First-principles data

When beta-Ti is calculated with LDA, the volume is 15.8 Å³ per atom. In the lab, it shows a volume of 17.68 Å³/atom (298 K, diffraction). When a free-standing 2D crystal of NbSe2 (on the lattice of MoSe2) is calculated with CHGNet 0.3.0 (machine-learned potential) (remark: without LO-TO splitting), the highest zone-center phonon is 236 cm⁻¹. We ran PBE on TaPt2Si [Pmc2_1, #26] and found that its longest distance from Pt to its first shell of neighbours is 2.998 Å. We ran r2SCAN on Ti2ThO6 [C2/c, #15] (+0.5% uniaxial strain along [010]) and found that its static dielectric constant is 34.5. We ran PBEsol on Ni2Co3Si10 [C2/m, #12] (-1% uniaxial strain along [001]) and found that its volume is 12.5 Å³ per atom. When beta-Sn [I41/amd] (+1.5% biaxial strain in the (001) plane) is calculated with GFN1-xTB (tight binding), the volume is 22.8 Å³ per atom. When unstrained Sn (I41/amd) is measured, the volume is 27.05 Å³/atom (diffraction). We ran rev-vdW-DF2 on CdSn2O3 [P4/nmm] (on the lattice of MgSn2O3) and found that its density of states within about 0.4 eV of the Fermi level is 0.203 states/eV per atom. We ran optB88-vdW on WVC2 [Pmm2, #25] (-4.5% biaxial strain in the (001) plane, other dimensions held) and found that its density of states within about 0.2 eV of the Fermi level is 0.630 states/eV per atom, its mean Fermi velocity is 3.275 10⁵ m/s, its energy relative to the unstrained cell is 115.6 meV/atom and its mean in-plane stress, positive in tension is -46.23 GPa.